First-principles data

HSE gives a Li_Ge center in hexagonal-diamond germanium (3.12% Li-doped) a theoretical highest occupied to lowest unoccupied eigenvalue gap of 0.000 eV. GGA-PBEsol gives a neutral V_Te center in Ca2TeO5 in C2/c, monoclinic (relative to the pure elements, supercell of 32 atoms) a formation energy E_f of 8.93 eV. HSE predicts that the (001) surface of Cu2ZrS3 in C2/m (6.4 Å film) has an average nearest-neighbor distance ⟨d_NN⟩ of 2.336 Å, a slab thickness between the outermost nuclei of 5.177 Å and a shortest interatomic distance of 2.292 Å. r²SCAN predicts that the (010) facet of Sr2Sc2O5 in C2/m, monoclinic (film 8.2 angstroms in thickness) has a surface formation energy of 1.09 J m⁻². HSE06+D3 predicts that a freestanding sheet of ordered W0.5Mo0.5STe in P2/m, monoclinic (number of layers: 2) has an electron affinity (EA) of 4.72 eV. GGA-PBEsol gives Ba2LuInO5 in Cm, monoclinic an effective mass of electrons of 0.40 mₑ. r²SCAN predicts that MgScRhPt in F-43m, cubic has a cell parameter a of 6.350 Å, a crystal density of 9.527 g cm⁻³, an average nearest-neighbor distance ⟨d_NN⟩ of 2.750 Å and a shortest interatomic distance of 2.750 Å. r²SCAN gives a neutral Au_Nb center (next to 14 Nb) in Nb5Au2 in I4/mmm, tetragonal (35-atom supercell, Au-rich conditions) a formation energy E_f of 0.00 eV. GGA-PBEsol predicts that the (110) facet of V3Ru2 in P4/mmm, tetragonal (film 4.2 angstroms in thickness) has a work function of 4.69 eV. HSE gives Ge substituting for Ga (site 1 of 3) in GaAlAsSb in Cm (1 in 9) (remark: doubtful: the k-mesh, or the interpolation on it, may be too coarse) a theoretical widest band gap in the vicinity of the Fermi level of 0.458 eV. SCAN+rVV10 predicts that the (001) facet of PdNi2P in Cmcm, orthorhombic (film 6.5 angstroms in thickness) (remark: doubtful: it includes the strain energy of another functional's geometry) has a surface formation energy of 2.29 J m⁻². PET-MAD-S 1.6 (machine-learned potential) gives Y2Pt2Sn3 in P-1 a cell volume per atom of 22.4 Å^3/atom. HSE predicts that Sc3FeAg2 in Cmmm has a theoretical band gap of 0.00 eV. r2SCAN+SOC predicts that the (10-10) facet of Ti5In in P-62m, hexagonal (film 17.5 angstroms in thickness) has a D(E) averaged from about 0.2 eV below to about 0.2 eV above E_F of 1.113 states/eV per atom. r²SCAN predicts that Al6C3N2 in R-3m, rhombohedral has a cell parameter a of 3.257 Å and a unit-cell edge length c of 40.26 Å. When it is measured, a = 3.248, c = 40.03 Å (diffraction). GGA-PBEsol gives an In_Mg center in normal spinel magnesium aluminum oxide (1-in-8 replacement) a total spin moment per cell of 0.926 Bohr magnetons and a largest on-site spin moment of 0.127 Bohr magnetons.